Simulation summary

* BaGa2Te4 in P4/nbm: r2SCAN+rVV10 formation enthalpy -0.93 eV atom⁻¹
* AgBi5S8 in F-43m: hybrid DFT (HSE06) calculated smallest direct gap 2.22 eV, density 5.98 g/cm³
* beta-Co2O4Si: hybrid DFT (HSE06) E (HSE06) 218 GPa, shear modulus (HSE06) 83 GPa, Heyd–Scuseria–Ernzerhof (HSE06) bulk modulus B 187 GPa, specific Young's modulus 43.1 GPa cm³/g; vs measured: Co2O4Si (Pnma): shear modulus 62 GPa (ultrasonic resonance); Co2O4Si (γ (spinel), Fd-3m): bulk modulus 210 GPa (isothermal)
* Fe11ReY in Imm2: DFT (r2SCAN) magnetization M 2.09 Bohr magnetons per atom